Calculated properties

Within PET-OMAD-S (machine-learned potential), WO3 in P4/nmm is found to have a V/N of 14 Å^3/atom. In the lab, WO3 (P4/nmm) shows a volume of 13.83 Å³/atom (diffraction).